HfSi (space group Cmmm)
functional: DFT-PBE
DOS within ~0.2 eV of EF: 0.470 states/eV per atom
Fermi-surface average of vF: 4.969 10⁵ m/s

Ta3NbN4O4 (space group Cm)
functional: DFT-r2SCAN
a-axis lattice constant: 13.07 Å
unit cell dimension b: 3.862 Å
unit-cell edge length c: 6.741 Å
density: 7.742 g/cc
average nearest-neighbor distance: 1.944 Å
angle β between the conventional lattice vectors a and c: 107.7 °

argutite (GeO2), -4.5% [001] uniaxial strain, lateral dimensions fixed
functional: DFT-PBE
remark: doubtful
theoretical direct band gap: 2.211 eV
observed: unstrained GeO2 (rutile, P42/mnm): band gap 4.68 eV (10 K, optical absorption)

HFeS2 (space group Pnnm)
functional: TPSS
DOS within ~0.2 eV of EF: 0.284 states/eV per atom
spin polarization near the Fermi level: 21.69 %
highest spin magnetic moment among all atomic sites: 0.652 μB

Cs2Pb2Cl3Br3 (space group P-4m2), under 4 GPa
functional: PBE+D3(BJ)
hole effective mass (harmonic mean over directions): 0.143 m0

Sr2ZrTiO6 (space group P4/mmm), under 2 GPa
functional: rigid-ion Morse (force field)
cell volume per atom: 13.2 Å^3/atom

MgIn3 (space group Pm-3m)
functional: SCAN
remark: doubtful: it includes the strain energy of another functional's geometry
ΔHf: -0.11 eV per atom

NaBa4Bi3O (space group I4/mcm), uniaxial [001] strain of +2%
functional: MACE-MPA-0 (machine-learned potential)
cell volume per atom: 37.2 Å^3/atom